First-principles data

| Crystal | Symmetry | System | Theory | Bulk modulus [GPa] | experimental value |
|---|---|---|---|---|---|
| Sc2In2GaN5 | R3m | - | MACE-MPA-0 (machine-learned potential) | 174 | - |
| TaNbW<sub>2</sub>Se<sub>8</sub> | P-6m2, hexagonal | - | PBE+D3(BJ) | 55 | - |
| RuCuAl2 | P4mm | - | MACE-MPA-0 (machine-learned potential) | 152 | - |
| RbLuAg<sub>8</sub>Sb<sub>4</sub> | C2/m, monoclinic | - | PET-OMAD-S (machine-learned potential) | 58 | - |
| IrRhAg<sub>6</sub> | P-6m2, hexagonal | - | PET-OMAD-S (machine-learned potential) | 148 | - |
| In3GaSe4 | P3m1 | - | LDA | 29 | - |
| Ni<sub>2</sub>Si (dinickel silicide) | Fm-3m, cubic | - | PBE | 166 | Ni2Si (Pbnm, Pnma): bulk modulus 147 GPa (third-order Birch-Murnaghan fit to 75 GPa, X-ray diffraction) |
| galena (lead sulfide) | Fm-3m, cubic | - | SevenNet-l3i5 (machine-learned potential) | 53 | bulk modulus 62 GPa (298 K, adiabatic) |
| Zn4TeSe3 | P-43m | - | PBEsol | 61 | - |
| rock-salt LaSb | Fm-3m | - | PBEsol | 57 | bulk modulus 71.5 GPa |
| GaAlNP | R3m | - | PBE | 101 | - |
| SrAl<sub>2</sub>ZrO<sub>6</sub> | P4/mmm, tetragonal | - | SevenNet-l3i5 (machine-learned potential) | 188 | - |
| Zn5S2Se2Te | I-4m2 | - | PBEsol | 66 | - |
| CoPdNi<sub>2</sub>Ge<sub>4</sub> | Pm, monoclinic | - | SevenNet-0 (machine-learned potential) | 134 | - |
| Ti<sub>2</sub>CoCuSn<sub>2</sub> | P3m1, trigonal | - | PET-OMat-S (machine-learned potential) | 105 | - |
| Y2GeSiO7 | Cm | - | MACE-MPA-0+D3(BJ) (machine-learned potential) | 128 | - |
| Ta2VN3 | R32 | - | SevenNet-l3i5 (machine-learned potential) | 256 | - |
| Sb | Pm-3m | - | LDA | 66 | Sb (R-3m): bulk modulus 38.3 GPa (298 K) |
| 2H-silicon carbide | - | started as wurtzite | GFN1-xTB (tight binding) | 203 | SiC (zinc-blende (B3, 3C), F-43m): bulk modulus 221 GPa (powder, 300 K, in situ synchrotron XRD) |
| rutile-type silica | - | - | PBEsol | 291 | bulk modulus 300 GPa (stishovite (rutile), piston displacement) |
| CuAlO<sub>2</sub> (copper aluminum oxide) | P3m1, trigonal | - | SevenNet-0 (machine-learned potential) | 117 | CuAlO2 (R-3m): bulk modulus 200 GPa (high-pressure X-ray diffraction) |
| LiPd | R-3m, rhombohedral | - | WC | 91 | - |
| CdAl2Se4 | Fd-3m | on the lattice of CdCr2Se4 | r2SCAN | 76 | CdAl2Se4 (I-4): bulk modulus 52.1 GPa (at room temperature, by high-pressure x-ray diffraction) |
| BP (boron phosphide) | P-6m2, hexagonal | - | LDA | 75 | BP (zinc blende, F-43m): bulk modulus 174 GPa (powder, 300 K, XRD in diamond anvil cell) |
| WO<sub>3</sub> (tungsten trioxide) | Pm-3m, cubic | on the lattice of ReO3 | r2SCAN+SOC | 303 | unstrained WO3 (P21/c): bulk modulus 27 GPa |
| LuNbO2 | R-3m | - | MACE-MPA-0 (machine-learned potential) | 205 | - |
| Ru (ruthenium) | Fm-3m, cubic | - | PBE | 317 | Ru (P63/mmc): bulk modulus 320.8 GPa (298 K, isothermal) |
| EuPdRuAs<sub>2</sub> | P4/nmm, tetragonal | - | MACE-MPA-0 (machine-learned potential) | 106 | - |
| CdI2-type iron(II) bromide | - | - | rev-vdW-DF2 | 24 | bulk modulus 21.7 GPa |
| Ga<sub>3</sub>As<sub>2</sub>Sb | I-4m2, tetragonal | - | RPBE | 51 | - |
| Ba2AgInO4 | P4/mmm | - | SevenNet-0 (machine-learned potential) | 71 | - |
| ZrSiSe (zirconium silicon selenide) | P4/nmm, tetragonal | - | PET-MAD-S 1.6+D3(BJ) (machine-learned potential) | 93 | bulk modulus 80 GPa (tetragonal P4/nmm, 298 K, Birch-Murnaghan fit, B0' = 16, high-pressure synchrotron XRD) |